As measured, MoSrO4 (I41/a) has a refractive index of 1.94 (scheelite, single crystal). According to r2SCAN0, scheelite-type MoSrO4 (I4_1/a) (remark: of the electrons alone, at long wavelengths) has a real part of the refractive index of 1.80 and a linear birefringence of 0.00102. In experiments on CuBr (F-43m), the refractive index is 2.116 (at 589 nm). At the DFT-LDA level, zinc blende CuBr (remark: of the electrons alone, at long wavelengths) shows a real part of the refractive index of 2.60 and a linear birefringence of 0.000. In experiments on SrS (Fm-3m), the refractive index is 2.107 (at 589 nm, tabulated sodium D-line value). According to PBE+D3, rock salt SrS (remark: of the electrons alone, at long wavelengths) has a real part of the refractive index of 2.17 and a linear birefringence of 0.000. According to r2SCAN+D3, cubic ZrBaO3 (remark: of the electrons alone, at long wavelengths) has a real part of the refractive index of 2.12 and a linear birefringence of 0.000. When RbI (Fm-3m) is measured, the refractive index is 1.6474 (cubic, at 589 nm, 298 K). According to r2SCAN+D3, NaCl-type RbI (remark: of the electrons alone, at long wavelengths) has a real part of the refractive index of 1.64 and a linear birefringence of 0.000. Experimentally, EuSe (Fm-3m) has a refractive index of 2.51 (at 589 nm). At the HSEsol level, rock salt EuSe (remark: of the electrons alone, at long wavelengths) shows a real part of the refractive index of 2.60 and a linear birefringence of 0.000. As measured, ZnGeP2 (I-42d) has a refractive index of 3.14 (at 2300 nm) and a size of the birefringence of 0.039 (single crystal, positive (ne > no)). At the r2SCAN0 level, chalcopyrite ZnGeP2 (I-42d) (remark: of the electrons alone, at long wavelengths) shows a real part of the refractive index of 3.00 and a linear birefringence of 0.0297. According to DFT (PBE), wolframite WNiO4 (remark: of the electrons alone, at long wavelengths) has a real part of the refractive index of 2.88 and a linear birefringence of 0.192. As measured, Ba0.6Sr0.4TiO3 (alloy, Pm-3m) has a refractive index of 2.2 (film, at 790 nm). At the r2SCAN with independent particles and HSE06's gap, at 589 nm level, monoclinic ordered Ba0.6Sr0.4TiO3 (C2/m) (on the r2SCAN structure) shows a real part of the refractive index of 2.37 and a linear birefringence of 0.00226. At the revPBE level, monoclinic Ca4PrO10B3 (Cm) (remark: of the electrons alone, at long wavelengths) shows a real part of the refractive index of 1.78 and a linear birefringence of 0.0400. At the r2SCAN+U+rVV10 with independent particles and HSE06's gap, at long wavelengths level, orthorhombic CuGeO3 (on the r2SCAN+U+rVV10 structure) shows a real part of the refractive index of 1.89 and a linear birefringence of 0.131. According to HSEsol, orthorhombic CuDy2BaO5 (Pnma) (remark: of the electrons alone, at long wavelengths) has a real part of the refractive index of 2.07 and a linear birefringence of 0.0605. In experiments on KIO3 (P1), the refractive index is 1.6959 (at 589 nm, least principal value). At the r2SCAN+D3 level, rhombohedral KIO3 (R3m) (remark: of the electrons alone, at long wavelengths) shows a real part of the refractive index of 1.89 and a linear birefringence of 0.147. At the HSE06 hybrid DFT level, TmFeO3 (Pnma) (remark: of the electrons alone, at long wavelengths) shows a real part of the refractive index of 2.22 and a linear birefringence of 0.0576. At the r2SCAN+U+rVV10 with independent particles and G0W0's gap, at long wavelengths level, tetragonal CuSr2O2Br2 (I4/mmm) (on the r2SCAN+U+rVV10 structure) shows a real part of the refractive index of 2.05 and a linear birefringence of 0.167. According to DFT (PBE), perovskite BaZrS3 (Pnma) (remark: of the electrons alone, at long wavelengths) has a real part of the refractive index of 3.08 and a linear birefringence of 0.0343. Experimentally, GaAgTe2 (I-42d) has a refractive index of 3.3 (chalcopyrite) and a size of the birefringence of 0.038 (at 1300 nm). At the r2SCAN+rVV10 with independent particles and HSE06's gap level, chalcopyrite GaAgTe2 (on the r2SCAN+rVV10 structure) (remark: at long wavelengths) shows a real part of the refractive index of 3.04 and a linear birefringence of 0.00355. Experiment gives CuCl (F-43m) a refractive index of 1.93 (cubic). According to r2SCAN with independent particles and HSE06's gap, at long wavelengths, γ-CuCl (on the r2SCAN structure) has a real part of the refractive index of 2.00 and a linear birefringence of 0.000. In experiments on BaSe (Fm-3m), the refractive index is 2.268 (cubic, at 589 nm, 298 K). According to r2SCAN+rVV10 with independent particles and G0W0's gap, at 589 nm, rock-salt BaSe (Fm-3m) (on the r2SCAN+rVV10 structure) has a real part of the refractive index of 2.18 and a linear birefringence of 0.000. As measured, KCl (Fm-3m) has a refractive index of 1.49 (at 1064 nm). According to r2SCAN+rVV10 with independent particles and r2SCAN+rVV10's gap, at long wavelengths, rock-salt KCl (Fm-3m) (on the r2SCAN+rVV10 structure) has a real part of the refractive index of 1.58 and a linear birefringence of 0.000. According to HSEsol, cubic WZnBa2O6 (Fm-3m) (remark: of the electrons alone, at long wavelengths) has a real part of the refractive index of 2.09 and a linear birefringence of 0.000. In experiments on LiF (Fm-3m), the refractive index is 1.3943 (single crystal, at 589 nm). At the BLYP level, LiF (remark: of the electrons alone, at long wavelengths) shows a real part of the refractive index of 1.42 and a linear birefringence of 0.000. At the r2SCAN with independent particles and HSE06's gap, at 589 nm level, orthorhombic Ga2SrS4 (Fddd) (on the r2SCAN structure) shows a real part of the refractive index of 2.28 and a linear birefringence of 0.148. Experiment gives LiIO3 (P63) a refractive index of 1.883 (hexagonal, at 633 nm) and a size of the birefringence of 0.1406 (α, single crystal, at 1060 nm). At the PBE0 level, α-LiIO3 (remark: of the electrons alone, at long wavelengths) shows a real part of the refractive index of 1.78 and a linear birefringence of 0.127. At the DFT (PBEsol) level, delafossite AlCuO2 (R-3m) (remark: of the electrons alone, at long wavelengths) shows a real part of the refractive index of 2.40 and a linear birefringence of 0.361. According to r2SCAN+D3, trigonal Ta2MgBa3O9 (P-3m1) (remark: of the electrons alone, at long wavelengths) has a real part of the refractive index of 2.07 and a linear birefringence of 0.0232. At the revPBE+D3 level, orthorhombic NbBiO4 (Pnna) (remark: of the electrons alone, at long wavelengths) shows a real part of the refractive index of 2.46 and a linear birefringence of 0.144. According to HSE06 hybrid DFT, monoclinic CuBaB2O5 (C2) (on the r2SCAN+rVV10 structure) (remark: on the structure from r²SCAN+rVV10, of the electrons alone, at long wavelengths) has a real part of the refractive index of 1.72 and a linear birefringence of 0.179. When RbBr (Fm-3m) is measured, the refractive index is 1.553 (single crystal, at 589 nm, 298 K). According to r2SCAN+rVV10 with independent particles and HSE06's gap, at long wavelengths, NaCl-type RbBr (on the r2SCAN+rVV10 structure) has a real part of the refractive index of 1.60 and a linear birefringence of 0.000. Experiment gives AgI (F-43m) a refractive index of 2.22 (sphalerite, at 589 nm). Experiment gives AgI (iodyrite, P63mc) a size of the birefringence of 0.01 (single crystal, at 589 nm). According to r2SCAN+rVV10 with independent particles and r2SCAN+rVV10's gap, cubic AgI (F-43m) (on the r2SCAN+rVV10 structure) (remark: at long wavelengths) has a real part of the refractive index of 2.25 and a linear birefringence of 0.000. According to PBEsol+U, orthorhombic V2NaO5 (Pmmn) (on the r2SCAN+U structure) (remark: on the structure from r²SCAN+U, of the electrons alone, at long wavelengths) has a real part of the refractive index of 2.90 and a linear birefringence of 2.18. In the lab, BeTe (F-43m) shows a refractive index of 2.65 (at 589 nm). According to B3LYP, B3 BeTe (remark: of the electrons alone, at long wavelengths) has a real part of the refractive index of 2.56 and a linear birefringence of 0.000.